| compound | space group | theory | volume [Å³ per atom] | experiment |
|---|---|---|---|---|
| ZrNi$_3$ | R$\bar{3}$m | r2SCAN | 12.8 | ZrNi3 (P63/mmc): volume 13.27 Å³/atom (diffraction) |
| V$_3$W | Cmcm | r2SCAN | 14.0 | - |
| MgCoRuP2 | I-4m2 | r2SCAN | 13.7 | - |
| Sm$_3$Tl$_5$ | Cmcm | r2SCAN | 27.6 | - |
| SrMg$_4$ZnIn$_2$ | R$\bar{3}$m | r2SCAN | 24.5 | - |
| BaPdGa$_3$ | Cmcm | r2SCAN | 21.7 | - |
| Ca2LaGa6 | P6/mmm | r2SCAN | 23.3 | - |
| SrRu$_4$P$_3$ | P4/mmm | r2SCAN | 16.6 | - |
| Sr$_2$SnSe$_5$ | P2$_1$2$_1$2 | r²SCAN+rVV10 | 27.0 | volume 26.77 Å³/atom (293 K, diffraction) |
| Ce$_2$PuTaN$_5$ | Cmc2$_1$ | r2SCAN | 14.6 | - |
| Rb$_2$Sr$_2$IrO$_6$ | C2/m | r2SCAN | 18.6 | - |
| Ca$_5$Si$_7$ | P$\bar{6}$2m | r2SCAN | 22.4 | - |